First-principles data

graphite (C) in P6_3/mmc, #194 was studied in rev-vdW-DF2, where its lattice constant a equals 2.465 Å, its c equals 6.603 Å, its density equals 2.296 g cm⁻³, its average nearest-neighbour interatomic distance equals 1.423 Å and its shortest C nearest-neighbor distance equals 1.423 Å. Experimentally, it has a = 2.461, c = 6.709 Å (graphite, undoped, well-annealed natural graphite) and a density of 3.51 g/cm³ (hexagonal diamond, theoretical density).
Within mBJ, ordered Sc0.25Ga0.25Al0.5N in Pm, #6 ((001) biaxial strain, ε = +1.6%) is found to have a directionally averaged hole effective mass (harmonic mean) of 3.402 mₑ.
La2ScAl3O9 in Cmmm was studied in PBE, where its directionally averaged hole effective mass (harmonic mean) equals 0.853 mₑ.
Within LDA, ordered Ga0.5Al0.5As0.5Sb0.5 in R3m, #160 is found to have a ΔH_f of -0.3 eV/atom.
NbAg3 in Pm-3m, #221 (at the lattice parameters of VAg3) was studied in PBE, where its density of states N(E) averaged over approximately E_F ± 0.2 eV equals 2.160 states/eV per atom and its average Fermi velocity equals 1.778 10⁵ m/s.
Within PBE+D3(BJ), 3R-WS2 is found to have a volume of 17 Å3/atom. When it is measured, the volume is 17.74 Å³/atom (diffraction).
Within PBEsol, a sheet of VPBr (-1% biaxial strain in its plane) is found to have a calculated bandgap of 0.0 eV.
Within PBEsol, Co3Pt2Cu3Al8 in Pmm2, #25 ((001) biaxial strain, ε = +1.2%) is found to have a volume of 13 Å3/atom.
Within MACE-MPA-0 (machine-learned potential), ordered HgS0.5Te0.5 in R3m, #160 is found to have a VRH shear modulus G of 13.07 GPa, an E_VRH of 35.24 GPa, a C11 of 59.40 GPa, a C12 of 28.61 GPa, a C13 of 26.17 GPa and a C33 of 66.18 GPa.
Zn2PCl in P3m1 was studied in PBE+D3(BJ), where its volume equals 22 Å3/atom.
Within PBE, ScBiAl2O6 in R3 (+1% biaxial strain in the (0001) plane) is found to have a m_e* of 0.64 mₑ.
Within PBE, K2CuBiI6 in Fm-3m, #225 is found to have a volume of 42 Å3/atom.
Within GLLB-SC, B4As3Sb in Cm, #8 is found to have a calculated bandgap of 1.3 eV.
Within HSE06@PBE, AlPO4 in I-4, #82 is found to have a calculated bandgap of 7.7 eV. As measured, AlPO4 (phase not stated) has an optical gap of 8.1 eV.
hexagonal-diamond Ge (+2.4% [11-20]/[0001] shear strain) was studied in revPBE, where its calculated bandgap equals 0.0 eV.
LiGaSiO4 in I2_12_12_1, #24 (pressure: 3 GPa) was studied in PBEsol, where its m_e* equals 0.42 mₑ.
Within PBEsol, In4Al2P5Sb in Pm, #6 (-4.5% [001] uniaxial strain) is found to have a lattice constant a of 7.255 Å, a lattice constant b of 4.168 Å, a c of 9.649 Å, a density of 4.495 g cm⁻³, an average nearest-neighbour interatomic distance of 2.441 Å and a shortest Sb–neighbor distance in the first coordination shell of 2.608 Å.
Within SevenNet-l3i5+D3(BJ) (machine-learned potential), SrPbTi2O6 in P4mm (remark: doubtful: the cell is unstable against strain in DFT) is found to have a C44 of 27.96 GPa, an isotropic Poisson ratio (VRH) of 0.320, a polycrystalline P-wave velocity of 5.376 km s⁻¹, a shear sound speed (polycrystalline) of 2.767 km s⁻¹ and a Debye characteristic temperature from elastic data of 399.5 K.
orthorhombic Ca2Sn (+2.25% [010]/[100] shear strain) was studied in r2SCAN, where its strain energy per atom equals 1.455 meV/atom and its shearing stress equals 0.638 GPa.
Within PBE, CrVO4 in Cmmm, #65 is found to have a net magnetization of 0.5 μ_B/atom.
Within r2SCAN, WC-type MoN is found to have a density of states N(E) averaged over approximately E_F ± 0.2 eV of 0.533 states/eV per atom and an average Fermi velocity of 6.453 10⁵ m/s.
Within LDA, LiLa4CuO8 in Cmmm, #65 (+1.6% [100] uniaxial strain) is found to have a lattice constant a of 5.260 Å, a lattice constant b of 12.95 Å, a c of 5.142 Å, a density of 7.152 g cm⁻³, an average nearest-neighbour interatomic distance of 2.104 Å and a shortest Cu–neighbor distance in the first coordination shell of 1.799 Å. When LiLa4CuO8 (Cmmm) is measured, a = 5.251, b = 13.154, c = 5.252 Å (diffraction, on the paper's own axes).
Within PBEsol, Pt3Ni4Ge3Si in P3m1 (-0.8% biaxial strain in the (0001) plane) is found to have a density of states N(E) averaged over approximately E_F ± 0.4 eV of 0.435 states/eV per atom, a strain energy per atom of 0.963 meV/atom and a direction-averaged in-plane stress σ_ip (positive for tension) of -1.324 GPa.
Ag3SCl in R3, #146 was studied in vdW-DF-cx, where its lowest optical phonon frequency at Γ (imaginary shown as negative) equals 59.24 cm-1.